First-principles data

At the HSE06 level, a neutral Co monovacancy (VCo) (site 7 of 13) in Co13Pd (Cm) (palladium-rich, 42 atoms/cell) (remark: doubtful: it includes the strain energy of another functional's geometry) shows an E_form of 0.35 eV.

At the MGGAC level, a neutral Si monovacancy (v_{Si}) (next to 2 Si, 2 Ti and 2 V) in TiTa2VSi8 (C2) (36 atoms/cell) shows a mean density of states in a window of roughly ±0.4 eV centred on E_F of 0.370 states/eV per atom.

At the rev-vdW-DF2 level, a (110) surface slab of HfCu2In (ca. 9 Å thick) shows a work function φ of 4.72 eV.

At the r2SCAN level, As substituting for Co in B2 CoAl (Pm-3m) (1 in 16) shows a cell length a of 2.846 Å, a mean dopant-site bond length (CN = 8) of 2.559 Å and a change in cell volume per atom of 2.666 %.

At the SCAN+rVV10 level, the ScSbSe (110) surface (P4/nmm) (t_film = 13.4 Å) (remark: doubtful) shows a mean density of states in a window of roughly ±0.2 eV centred on E_F of 0.477 states/eV per atom.

According to rev-vdW-DF2, Sb substituting for S in TaSnS2Se2 (P-3m1) (1 in 8) has an energy of substitution of 2.00 eV.

At the HSE06 level, a neutral Ca monovacancy (VCa) in Ca2TiO4 (Fddd) (28 atoms/cell) shows a total spin magnetic moment of the cell of 2 μB.

At the vdW-DF3-opt2 level, a neutral P monovacancy (VP) (next to 3 Ga and 1 In) in In2GaPAs2 (Pm) (24 atoms per supercell, pure elements as reference) (remark: doubtful: it includes the strain energy of another functional's geometry) shows an E_form of 2.17 eV.

At the r2SCAN level, the LaPdGa2Si (100) surface (Imm2) (t_film = 8.4 Å) shows a mean distance to the closest neighbouring atom of 2.630 Å, a separation of the film's two opposite outermost atomic planes of 6.731 Å and a separation of the closest pair of atoms of 2.442 Å.

According to PBEsol, a neutral Mg monovacancy (VMg) (14-fold site) in Mg3Sc4Al (P4/mmm) (32 atoms/cell) has a mean density of states in a window of roughly ±0.4 eV centred on E_F of 1.024 states/eV per atom.

According to HSE06, Ga substituting for Mg (site 1 of 2) in clinopyroxene MgGeO3 (C2/c) (1 in 8) has a calculated largest energy gap near the Fermi level of 4.032 eV and a calculated energy separation between the highest filled and lowest empty states of 0.000 eV. Measurements on undoped MgGeO3 (Pbca) find an optical gap of 5.68 eV (polycrystal, 295 K, diffuse reflectance).

At the HSE06 level, FePtNi4 (P2/m) shows a volume per atom of 12.1 Å³/atom.